First-principles data

B3LYP predicts that Ba2TbNbO6 (space group I4/m) has an electronic dielectric constant of 4.19.
RPBE gives sinoite (Si2ON2) an elastic constant C33 of 311 GPa, an elastic constant C44 of 130 GPa and an elastic constant C66 of 73.2 GPa.
In experiments on Ba3ZnSb2O9 (P63/mmc), a = 5.854, c = 14.45 Å (diffraction). DFT (PBEsol) gives Ba3ZnSb2O9 (space group P63/mmc) a unit cell dimension a of 5.831 angstrom and a unit-cell edge length c of 14.470 angstrom.
As measured, Cu3N (Pm-3m) has an optical gap of 1.92 eV (anti-ReO3, UV-vis absorption). B3LYP gives Cu3N (space group Pm-3m) (based on the r2SCAN crystal structure) a theoretical electronic band gap of 1.44 eV.
revTPSS predicts that rocksalt MnO (space group Fm-3m) (remark: in its own antiferromagnetic order) has a net magnetic moment μ of 0.00 μB per atom.
When Zr3N4 (I-43d) is measured, the band gap is 1.6 eV (cubic (c-Zr3N4)). optB88-vdW gives Th3P4-type Zr3N4 a theoretical electronic band gap of 0.76 eV.
r²SCAN+D3 gives Ce15B8N25 (space group R-3c) a μ_spin(Ce) of 0.59 μ_B.
BLYP gives Ni2Mo3O8 (space group P63mc) an atomic volume of 11.5 Å3/atom.
Experiment gives ZnS (F-43m) a formation enthalpy of -203 kJ/mol (β). DFT (PBEsol) predicts that zincblende ZnS (space group F-43m) has a formation energy of -0.82 eV per atom.
r²SCAN+rVV10 predicts that LuAg2 (space group I4/mmm) has a formation energy of -0.32 eV per atom.
DFT (r2SCAN) gives Ca2Ta2O7 (space group C2) (r2SCAN-D4 optimized structure) an electronic dielectric constant of 4.30.
As measured, AgBr (Fm-3m) has a refractive index of 2.253 (bromargyrite (halite type), at 589 nm). r²SCAN with independent particles and r²SCAN's gap, at 589 nm predicts that rock-salt AgBr (space group Fm-3m) (on the r2SCAN structure) has a refractive index of 2.45 and an optical anisotropy Δn of 0.000.
As measured, ZrGeO4 (I41/a) has a = 4.87, c = 10.57 Å (scheelite type). vdW-DF-cx gives scheelite-type ZrGeO4 a unit cell dimension a of 4.875 angstrom and a unit-cell edge length c of 10.561 angstrom.
As measured, HoAu2 (I4/mmm) has a volume of 20.15 Å³/atom (diffraction). DFT (r2SCAN) predicts that HoAu2 (space group I4/mmm) has an atomic volume of 20.5 Å3/atom.
Measurements on Pb2NbO2(SeO3)2Cl (P21) find a volume of 16.40 Å³/atom (293 K, diffraction). AM05 gives Pb2NbO2(SeO3)2Cl (space group P21) an atomic volume of 17.1 Å3/atom.
When CaF2 (Fm-3m) is measured, the optical gap is 11.2 eV (VUV reflectance). SCAN gives CaF2 (space group Fm-3m) a theoretical electronic band gap of 8.00 eV.